Q: What does GAM give for WScLaO<sub>6</sub> in P312?
A: The electron effective mass is 3.39 electron masses.

Q: What does MACE-MPA-0+D3(BJ) (machine-learned potential) give for SnSc<sub>2</sub>MgO<sub>6</sub> in P-3m1?
A: The shear modulus (Hill average) is 37.07 GPa, the Young's modulus (Hill average) is 98.08 GPa, the elastic constant C11 is 189.2 GPa, the elastic constant C12 is 97.32 GPa, the elastic constant C13 is 54.97 GPa and the elastic constant C33 is 101.2 GPa.

Task: estimate the DFT-r2SCAN result for NiPt<sub>2</sub>Ti<sub>3</sub>Si<sub>3</sub> in P3m1 (uniaxial [11-20] strain of +1%).
Answer: lattice constant a 4.079 Å, lattice constant c 9.978 Å, density 7.764 g/cm³, mean distance to the nearest neighbour 2.456 Å, shortest distance from Ni to its first shell of neighbours 2.377 Å and longest distance from Ni to its first shell of neighbours 2.488 Å

Q: What does r²SCAN+rVV10 give for ZrMo<sub>4</sub>STe<sub>9</sub> in Cm?
A: The formation energy is -0.5 eV per atom.

Task: estimate the SCAN result for V<sub>2</sub>CuO<sub>6</sub> in P-1.
Answer: largest spin moment on one atom 0.683 μB
Experimentally, it has an ordered moment of 0.72 μB (for Cu, assuming one of two possible magnetic structures, extrapolated to 0 K, by neutron diffraction, on a powder).

Task: estimate the MVS result for Ga<sub>5</sub>Mn<sub>3</sub> in Pmmm.
Answer: calculated band gap 0.0 eV

Q: What does DFT-r2SCAN give for BeMgO2 in I-42d?
A: The hole mass (harmonic mean over directions) is 1.124 m_e, the shear modulus (Hill average) is 75.67 GPa, the Young's modulus (Hill average) is 196.8 GPa, the elastic constant C11 is 265.0 GPa and the elastic constant C12 is 123.5 GPa.

Task: estimate the rev-vdW-DF2 result for SnS<sub>2</sub> in R-3m (under 3 GPa).
Answer: electron effective mass 0.35 electron masses

Task: estimate the HSE06+D3 result for Ga2SeS in Cm (-3% uniaxial strain along [100], other dimensions held).
Answer: calculated band gap 1.9 eV

Task: estimate the HISS+SOC result for Ni<sub>3</sub>Ir<sub>5</sub> in I-4m2 (-2.4% (001) biaxial strain, out-of-plane dimension fixed).
Answer: density of states within about 0.2 eV of the Fermi level 0.794 states/eV per atom

Q: What does Stillinger-Weber (force field) give for ZnCd<sub>5</sub>Se<sub>3</sub>Te<sub>3</sub> in P3m1?
A: The elastic constant C44 is 23.39 GPa, the Poisson's ratio (Hill average) is 0.284, the longitudinal speed of sound in a polycrystal is 3.783 km/s, the transverse speed of sound in a polycrystal is 2.078 km/s and the elastic Debye temperature is 222.3 K.

Q: What does PBEsol+DMFT give for SnAlNb<sub>4</sub> in I422?
A: The largest lasting moment of a d shell in the paramagnet is 0.160 μB, the largest instantaneous moment of a d shell is 1.765 μB and the mass enhancement of the quasiparticles is 1.141.

Q: What does GFN1-xTB (tight binding) give for hcp Cu in P6<sub>3</sub>/mmc (+4.5% (0001) biaxial strain, out-of-plane dimension fixed)?
A: The lowest optical phonon at the zone centre (negative if imaginary) is 61.15 cm⁻¹.

Task: estimate the DD-r²SCANH result for C<sub>7</sub>H<sub>11</sub>NO<sub>4</sub> in P2<sub>1</sub>.
Answer: calculated smallest direct gap 8.628 eV

Q: What does PET-MAD-S 1.6 (machine-learned potential) give for Al<sub>2</sub>Ag<sub>2</sub>La in I4/mmm (remark: doubtful: it relaxed to a cell whose proportions differ from the given one's by over 8%)?
A: The volume is 21 Å³ per atom.

Task: estimate the PET-OMat-S (machine-learned potential) result for Mn2Pt3Al in P4mm.
Answer: formation energy -0.5 eV per atom